[GGA-PBEsol] Bi1 Ge2 Mg2 P3 (No. 5): atomic volume = 24.3 A^3/atom
[LC-ωPBE] Au1 Cs1 (No. 225): atomic volume = 51.5 A^3/atom; vs experimental value: Au1 Cs1 (Pm-3m): volume 38.60 Å³/atom (293 K, diffraction)
[GGA-PBEsol] Hf1 Zr4 (No. 71), -1% biaxial strain parallel to (010): atomic volume = 21.7 A^3/atom
[PET-OMat-S (machine-learned potential)] CeCuGe (P63/mmc), -1.6% biaxial strain in the (0001) plane: atomic volume = 20.4 A^3/atom; vs experimental value: unstrained CeCuGe (P63/mmc): volume 20.97 Å³/atom (diffraction)
[SevenNet-l3i5+D3(BJ) (machine-learned potential)] CuAu-ordered CuInS₂ (No. 115): atomic volume = 20.9 A^3/atom; vs experimental value: CuInS2 (I-42d): volume 21.04 Å³/atom (diffraction)
[HSE] As3 Ga1 In4 P2 (No. 44): atomic volume = 26.2 A^3/atom
[DFT-LDA] half-Heusler TiIrAs (F-43m), at 8 GPa: atomic volume = 15.9 A^3/atom
[r²SCAN] Au1 Ca4 (No. 221): atomic volume = 38.8 A^3/atom
[HSEsol] Ta2V2GeSi (P4mm): atomic volume = 14.4 A^3/atom
[PET-OMAD-S+D3(BJ) (machine-learned potential)] O4 Si1 Ti1 (No. 65): atomic volume = 9.0 A^3/atom
[r²SCAN+rVV10] Mo3Co3Al2 (R32): atomic volume = 13.1 A^3/atom
[r²SCAN] TaTi2MoCo2 (Fmm2): atomic volume = 14.4 A^3/atom
[SevenNet-l3i5 (machine-learned potential)] Ag1 Au1 Ba1 O4 Sr1 (No. 2): atomic volume = 17.6 A^3/atom
[optPBE-vdW] O8 Ti1 Zn6 (No. 225): atomic volume = 10.9 A^3/atom
[MACE-MPA-0 (machine-learned potential)] Ga1 Pd1 Pt1 Ti1 (No. 216): atomic volume = 15.4 A^3/atom
[DFT-LDA] Ag2 Cu1 Pt1 (No. 65): atomic volume = 14.6 A^3/atom
[r²SCAN] β-Cu₂HgI₄, uniaxial strain ∥ [001]: +1.5%: atomic volume = 33.6 A^3/atom; vs experimental value: unstrained Cu2HgI4 (I-42m): volume 32.45 Å³/atom (diffraction)
[PBEsol+D3(BJ)] Bi1 Ca1 Cl1 O2 (No. 11): atomic volume = 18.6 A^3/atom
[Stillinger-Weber (force field)] Cd3 Hg1 S2 Se1 Te1 (No. 8): atomic volume = 27.7 A^3/atom
[r²SCAN] Al1 As1: atomic volume = 22.9 A^3/atom; vs experimental value: volume 22.67 Å³/atom (diffraction)
[GGA-PBEsol] Mg8Cu2AlZn (P422): atomic volume = 18.8 A^3/atom
[r²SCAN] In4 S2 Se3 (No. 12): atomic volume = 24.8 A^3/atom
[r²SCAN] Ta3NbNi4Ga4 (P-43m): atomic volume = 15.4 A^3/atom
[BEEF-vdW] Cd1 Cs2 I6 Sn1 (No. 225): atomic volume = 48.3 A^3/atom